Calculated properties

When the (11-20) surface of NiAl6 [R-3m] (5.6 Å film) is calculated with PBEsol, the surface energy is 1.26 J/m².
When ScTh3 [Pm-3m] is calculated with LDA, the highest zone-centre vibration of the computed cell is 154.4 cm⁻¹.
When a Sb-for-Mn substitution (Sb_{Mn}) in MnRbCsF6 [F-43m] (1 in 4) is calculated with PBE+U, the net spin moment of the cell is 10 μB and the largest spin moment on one atom is 3.276 μB.
When Sn2GeSi [P3m1] is calculated with PBE, the bulk modulus is 47 GPa.
When Au5Pd5La2 [P-3m1] is calculated with r²SCAN, the density of states within about 0.4 eV of the Fermi level is 0.391 states/eV per atom.
When PtTiSTe3 [Pm] is calculated with LDA (remark: doubtful: it includes the strain energy of another functional's geometry), the energy of formation is -0.67 eV per atom.
We ran revTPSS on a Ga-for-Si substitution (Ga_{Si}) in SnZn2SiO6 [P21/c] (1 in 4) and found that its computed widest gap near the Fermi level is 2.102 eV and its computed gap between filled and empty levels is 0.000 eV.
When a neutral Ir-on-Mo antisite in Ti2MoIrSi4 [Pm] (32-atom cell) is calculated with PBE, the mean outward shift of the defect site's first shell of neighbours is -0.054 Å and the largest shift of a host atom is 0.195 Å.
We ran LDA on a (110) slab of In2PAs [I-42d] (8.4 Å film) and found that its electron affinity is 4.02 eV.
When Pb3GeSSeTe2 [Pmm2] is calculated with SevenNet-l3i5 (machine-learned potential), the highest zone-centre vibration of the computed cell is 170.3 cm⁻¹.
When InAlN2 [P4/mmm] is calculated with PBE+D3, the highest zone-centre vibration of the computed cell is 636.8 cm⁻¹.
When a neutral Ir vacancy in IrCoCu2Al4 [Cmm2] (32-atom cell) is calculated with PBE (remark: doubtful: the average over energy may be far from the value at the Fermi level itself, and can even change the other way), the density of states within about 0.4 eV of the Fermi level is 0.201 states/eV per atom.
We ran r2SCAN+SOC on a W-for-Nb substitution (W_{Nb}) (site 1 of 3) in NbTaP2 [Cm] (1 in 9) and found that its density of states within about 0.4 eV of the Fermi level is 0.204 states/eV per atom.
When a (001) slab of rock-salt PbSe (9.3 Å film) is calculated with revPBE (remark: doubtful: it includes the strain energy of another functional's geometry), the surface energy is 0.15 J/m².
We ran PBEsol on SiGe [C2/m] and found that its shortest distance between two atoms other than H is 2.359 Å.
When a nanosheet of C [R-3m] (3 layers) is calculated with rev-vdW-DF2 (remark: doubtful), the work function is 4.45 eV. In the lab, C (graphene, P63/mmc) shows a work function of 4.5 eV (monolayer, UPS).
We ran PBE on Hf3C2N [Immm] (remark: doubtful: it includes the strain energy of another functional's geometry) and found that its energy of formation is -1.32 eV per atom.
When a (11-20) slab of wurtzite AgBr (13.1 Å film) is calculated with PBE, the ionization potential is 6.11 eV. Measurements on AgBr (Fm-3m) find an ionisation energy of 6 eV (p-type).
When Si substituting for Ga (site 1 of 4) in Ga4Al3P7 [R3m] (8.33% Si) is calculated with PBE, the lattice constant a is 3.890 Å, the lattice constant c is 66.55 Å, the mean distance from the doped site to its 4 nearest neighbours is 2.297 Å and the change in volume per atom is -0.491 %.
We ran r2SCAN+D3(BJ) on P-AuBr and found that its volume is 27.5 Å³ per atom. Measurements on it find a volume of 28.02 Å³/atom (diffraction).
When Na2ClF [P4/mmm] is calculated with r²SCAN, the computed band gap is 5.93 eV.
We ran PBE on CoCu2 [Fm-3m] and found that its volume is 14.1 Å³ per atom.
We ran PBE on Ag3Mg2Li [P-3m1] and found that its energy of formation is -0.25 eV per atom.
We ran r²SCAN on a (11-20) slab of Zr4C3N [R-3m] (6.6 Å film) and found that its work function is 2.96 eV.